Simulation summary

Task: estimate the PBEsol result for Ag2ZrSe3 [Cmc21].
Answer: D_calc 6.002 g/cm³, average nearest-neighbor distance ⟨dNN⟩ 2.521 Å, lattice parameter a 11.79 Å, b lattice parameter 7.228 Å, cell length c 7.062 Å and average distance from the Zr site to its 4 nearest neighbors 2.544 Å

Task: estimate the PET-OMat-S (machine-learned potential) result for In2AlNAs2 [Imm2].
Answer: formation enthalpy -0.16 eV atom⁻¹

Task: estimate the HSEsol result for NiPdAuZn3 [I4/mmm] ((110) biaxial strain, ε = -1.5%).
Answer: mean density of states in a window of roughly ±0.4 eV centred on EF 0.242 states/eV per atom

Task: estimate the HSE06 result for ScVNO [P4/mmm].
Answer: formation enthalpy -2.40 eV atom⁻¹

Task: estimate the HSE06 result for Sc2InS [R-3m] (-1.5% [1-100] uniaxial strain).
Answer: calculated band-gap energy 0.00 eV

Q: What does revTPSS give for K2NiF4-type calcium orthogermanate?
A: The electron effective mass m* is 0.40 m_0.

Task: estimate the r2SCAN+D3(BJ) result for C16H6Cl2N4 [P21/c] (at 6 GPa).
Answer: atomic volume 9.0 A^3/atom
Measurements on C16H6Cl2N4 (P21/c) at ambient pressure find a volume of 11.69 Å³/atom (296 K, diffraction).

Task: estimate the PBEsol result for La2S2Te [P-3m1].
Answer: modulus of rigidity (Hill average) 24.70 GPa, E_VRH 64.99 GPa, elastic tensor component C11 90.46 GPa, elastic tensor component C12 53.33 GPa and elastic tensor component C13 42.18 GPa

Q: What does PET-OMat-S (machine-learned potential) give for ScZr4TiGe4 [P4/m]?
A: The formation enthalpy is -0.79 eV atom⁻¹.

Q: What does PBEsol give for TaVCo6 [Pmm2]?
A: The net magnetization is 0.36 μ_B/atom.

Q: What does HSE06 give for Ca3MgZn2N2Sb2 [Pm]?
A: The calculated Eg^dir is 0.809 eV.

Task: estimate the HSE06 result for Na2SiMoN4 [I-4] (remark: doubtful).
Answer: hole effective mass (harmonic mean over directions) 1.941 m_0

Task: estimate the rSCAN result for Sc3GaAl3N7 [R3m].
Answer: hole effective mass (harmonic mean over directions) 0.663 m_0

Q: What does PBEsol give for Sc2AuS [Cmcm]?
A: The formation enthalpy is -1.38 eV atom⁻¹.

Q: What does r²SCAN give for Zr3Ni4Ge4 [Immm] (under +4.5% shear between [100] and [010])?
A: The mean density of states in a window of roughly ±0.4 eV centred on EF is 0.407 states/eV per atom, the elastic strain energy is 10.94 meV atom⁻¹ and the shear stress component is 5.203 GPa.

Q: What does PBEsol give for TiNi2Pt [P4/mmm] (biaxially strained by +3% in the (001) plane, cell otherwise fixed) (remark: doubtful: the average over energy may be far from the value at the Fermi level itself, and can even change the other way)?
A: The mean density of states in a window of roughly ±0.2 eV centred on EF is 0.509 states/eV per atom.

Q: What does HSE06 give for LaCu3As2 [P-3m1]?
A: The calculated band-gap energy is 0.00 eV.

Task: estimate the HSE06 result for Ca4HfZr3S12 [Pm].
Answer: average distance from the Ca site to its 4 nearest neighbors 2.921 Å

Q: What does PBEsol give for Ba2MnSe4 [Fmmm] (-3% [100] uniaxial strain) (remark: not the ground state)?
A: The largest atomic spin magnetic moment is 2.892 Bohr magnetons, the elastic strain energy is 4.578 meV atom⁻¹ and the uniaxial stress (tension positive) is -1.992 GPa.

Q: What does HSE06 give for In2ZrCl6 [P-31m] (under an applied pressure of 6 GPa)?
A: The calculated band-gap energy is 1.70 eV.

Q: What does TASK give for PbGe2Si5 [Pmm2] (under an applied pressure of 2 GPa) (remark: doubtful)?
A: The extinction coefficient at 589 nm is 0.303.

Q: What does HSE06 give for BaMg2As2O8 [R-3]?
A: The calculated band-gap energy is 5.77 eV.

Task: estimate the LAK result for Mg2ZnO3 [P21/m].
Answer: calculated band-gap energy 2.86 eV

Task: estimate the r²SCAN result for HfPd8 [I4/mmm] (+1% uniaxial strain along [001]).
Answer: lattice parameter a 8.327 Å, cell length c 3.986 Å, D_calc 12.38 g/cm³, average nearest-neighbor distance ⟨dNN⟩ 2.763 Å, shortest bond length from Pd to its first coordination sphere 2.761 Å and distance from palladium to the furthest atom in its first coordination sphere 2.812 Å

Q: What does PBEsol give for CsRbLi2Te2 [P4mm]?
A: The electron effective mass m* is 0.24 m_0.

Q: What does r2SCAN+D3(BJ)-ATM give for MoGe2 [P6222] (-0.75% biaxial strain in the (0001) plane)?
A: The atomic volume is 14.7 A^3/atom.
As measured, unstrained MoGe2 (Pnma) has a volume of 15.65 Å³/atom (diffraction).

Q: What does GLLB-SC give for AuTaBr6 [R-3] (under an applied pressure of 4 GPa)?
A: The calculated Eg^dir is 1.568 eV.

Q: What does PBEsol give for Ag4SiCSe6 [Pm]?
A: The formation enthalpy is 0.13 eV atom⁻¹.

Task: estimate the rev-vdW-DF2 result for RbCuAlF6 [P312].
Answer: net magnetization 0.11 μ_B/atom

Q: What does PBEsol give for Mn13Fe3 [Amm2] ((100) biaxial strain, ε = -2.4%) (remark: doubtful)?
A: The net magnetization is 0.05 μ_B/atom.

Task: estimate the HSE06 result for Ta6CrOsRu4 [Immm].
Answer: calculated band-gap energy 0.00 eV

Q: What does rigid-ion Morse (force field) give for ScZn3AlO6 [R3m]?
A: The bulk modulus B0 is 181 GPa.